DFT results

hexagonal InTi(112̄0) (space group No. 187) (7.7 Å thick) was studied in PBE, where its mean density of states in a window of roughly ±0.2 eV centred on E_F equals 1.141 states/eV per atom, its spin polarization near the Fermi level equals 13.16 % and its largest local spin magnetic moment μ_spin equals 0.793 Bohr magnetons.
Within HSE06, the Pb_Sb defect in a sheet of BiSbTe₃ (25% Pb-doped, at an in-plane biaxial strain of +3%) is found to have a calculated largest E_g near the Fermi energy of 0.766 eV and a calculated E_gap (HOMO-LUMO) of 0.000 eV.
P substituting for C in TiC (space group P63/mmc) (1 in 16) was studied in PBE, where its mean density of states in a window of roughly ±0.4 eV centred on E_F equals 0.192 states/eV per atom.
monoclinic CuAgCo₂(010) (space group No. 8) (7.7 Å thick) was studied in PW91, where its mean density of states in a window of roughly ±0.2 eV centred on E_F equals 0.960 states/eV per atom, its spin polarization near the Fermi level equals -66.84 % and its largest local spin magnetic moment μ_spin equals 1.792 Bohr magnetons.
Within rSCAN, a freestanding sheet of tetragonal aurous bromide (AuBr) (space group No. 138) (5L) is found to have a calculated E_gap of 1.85 eV.
Within SCAN, tetragonal RuZrO₄ (space group No. 109) is found to have a mean density of states in a window of roughly ±0.4 eV centred on E_F of 0.495 states/eV per atom.
Measurements on BiSeI (Pnma) find a smallest direct gap of 1.39 eV (film, room-temperature photoluminescence peak). Within LDA, a (010)-oriented surface of orthorhombic bismuth selenide iodide (BiSeI) (space group No. 62) (4.2 Å thick) is found to have a calculated min. direct gap of 1.954 eV.
rhombohedral FeNi(112̄0) (space group No. 166) (6.2 Å thick) was studied in PBEsol, where its net spin moment equals 1.70 μB/atom.